First-principles data

Task: estimate the PBE result for Zr3CN2 (C2/m).
Answer: density of states within about 0.4 eV of the Fermi level 0.293 states/eV per atom

Task: estimate the optB88-vdW result for ThTe2 (thorium ditelluride) (Pnma).
Answer: volume 32.0 Å³/atom

Q: What does r2SCAN give for Ni2SO (P4/mmm) (remark: doubtful: it includes the strain energy of another functional's geometry)?
A: The energy of formation is -0.35 eV/atom.

Task: estimate the PBE result for In3GaAs2Sb2 (P-4m2) (+0.75% biaxial strain in the (001) plane).
Answer: volume 31.6 Å³/atom

Task: estimate the r2SCAN result for K3Li3Bi2 (P-6m2).
Answer: theoretical smallest direct gap 0.593 eV

Task: estimate the r2SCAN+rVV10 result for intermetallic AuAg9In2 (Cmmm) (+1.6% uniaxial strain along [100]).
Answer: density of states within about 0.4 eV of the Fermi level 0.283 states/eV per atom

Task: estimate the GFN1-xTB (tight binding) result for ordered WSe1.75S0.25 (Cm).
Answer: theoretical smallest direct gap 1.567 eV

Q: What does PET-OMat-S (machine-learned potential) give for Hg4SeSTe2 (P4/mmm)?
A: The volume is 26.4 Å³/atom.

When unstrained GaP (F-43m) is measured, the electronic permittivity is 9.11 and the refractive index is 3.32.
Task: estimate the PBE result for zinc blende gallium(III) phosphide (F-43m) (on the lattice of AlP).
Answer: mean electronic relative permittivity 10.63, long-wavelength refractive index (mean over directions) 3.261 and birefringence (extraordinary less ordinary index) 0.000

Q: What does GFN1-xTB (tight binding) give for cobalt nickel silicide (Co3Ni2Si10) (C2/m) (+2% uniaxial strain along [010])?
A: The energy relative to the unstrained cell is 2.023 meV/atom and the uniaxial stress, positive in tension is 2.143 GPa.

Task: estimate the mBJ result for CuCrO2 (cuprous chromite) (C2/m) (at 20 GPa).
Answer: net moment 0.00 μB/atom

Task: estimate the revPBE+D3(BJ) result for ordered In0.2Ga0.8As (I-4m2).
Answer: volume 23.7 Å³/atom

Task: estimate the vdW-DF-C09 result for ScTe2Sb3Se (R3m) (on the lattice of ScTe2Bi3Se).
Answer: density of states within about 0.2 eV of the Fermi level 0.584 states/eV per atom

Task: estimate the HSE06 result for CsPbBr3 (cesium lead tribromide) (Pm-3m) (on the lattice of CsPbI3).
Answer: theoretical band gap 2.85 eV

Task: estimate the GLLB-SC result for a sheet of Ge2SiP3 (+4.5% biaxial strain in its plane).
Answer: theoretical band gap 2.13 eV

Task: estimate the PET-OMAD-S (machine-learned potential) result for Li4SrSe2I2 (P4/mmm) (+2% uniaxial strain along [110], other dimensions held).
Answer: energy relative to the unstrained cell 1.557 meV/atom and uniaxial stress, positive in tension 0.926 GPa

Task: estimate the SevenNet-0+D3(BJ) (machine-learned potential) result for ordered In0.5Al0.5Sb (R3m) (-3% uniaxial strain along [0001], other dimensions held) (remark: without LO-TO splitting).
Answer: top optical phonon 302 cm-1

Q: What does LDA give for CaTiO2Se (Pmm2)?
A: The mean electron mass is 0.44 m_e.

Task: estimate the PBE result for MgCr2Ni4Ge6 (Cmmm).
Answer: energy of formation -0.17 eV/atom

Q: What does EAM (force field) give for intermetallic CoPd (Pm-3m) (remark: doubtful: the cell is unstable against strain in DFT)?
A: The elastic constant C11 is 142.2 GPa, the elastic constant C12 is 165.9 GPa and the elastic constant C44 is 88.53 GPa.

Q: What does PBEsol give for Ga3Al2As2Sb3 (Imm2) (+3.6% shear strain between [001] and [010])?
A: The mean distance to the nearest neighbour is 2.521 Å, the shortest distance from As to its first shell of neighbours is 2.448 Å and the longest distance from As to its first shell of neighbours is 2.516 Å.

Q: What does r2SCAN give for tantalum molybdenum sulfide (TaMoS4) (P-6m2) (-3.6% biaxial strain in the (0001) plane)?
A: The density of states within about 0.2 eV of the Fermi level is 0.374 states/eV per atom.

In experiments on NbC (Fm-3m), the C44 is 150 GPa (rock salt, single crystal).
Task: estimate the PBE result for rock-salt NbC (Fm-3m).
Answer: elastic constant C44 166.5 GPa

Q: What does HSE06 give for 2H-copper(I) aluminate (P63/mmc) (+1% biaxial strain in the (0001) plane)?
A: The theoretical band gap is 3.51 eV.

Task: estimate the LDA result for CrTiCN (Cm) (-0.75% biaxial strain in the (001) plane).
Answer: net moment 0.00 μB/atom

Q: What does PBE give for WMoB4 (P63mc)?
A: The theoretical band gap is 0.00 eV.

Q: What does CHGNet 0.3.0 (machine-learned potential) give for ordered Pd2Ge0.5Si0.5 (P-6m2)?
A: The volume is 15.0 Å³/atom.

Task: estimate the MACE-MPA-0 (machine-learned potential) result for lead tin selenide (Pb2SnSe3) (P-3m1) (at 4 GPa).
Answer: lowest optical phonon at the zone centre (negative if imaginary) 51.15 cm⁻¹

In the lab, LuPO4 (I41/amd) shows a highest zone-centre phonon of 1069 cm⁻¹ (single crystal, polarized micro-Raman at room temperature).
Q: What does PET-OMAD-S (machine-learned potential) give for xenotime-type lutetium orthophosphate (remark: without LO-TO splitting)?
A: The top optical phonon is 1015 cm-1.

Task: estimate the GFN1-xTB (tight binding) result for ordered Hf0.25Ti0.75N (R-3m) (+1% uniaxial strain along [0001]).
Answer: energy relative to the unstrained cell 0.826 meV/atom and uniaxial stress, positive in tension 2.819 GPa

Task: estimate the PET-OMAD-S (machine-learned potential) result for intermetallic TiWAl6 (P4/mmm) (-1.6% biaxial strain in the (001) plane).
Answer: energy relative to the unstrained cell 7.952 meV/atom and mean in-plane stress, positive in tension -5.191 GPa

Experiment gives Co2Si (Pnma) a formation enthalpy of -115 kJ/mol, or -0.399 eV/atom (298 K).
Task: estimate the PBE result for Co2Si (dicobalt silicide) (Pnma) (spins ferromagnetic).
Answer: energy of formation -0.45 eV/atom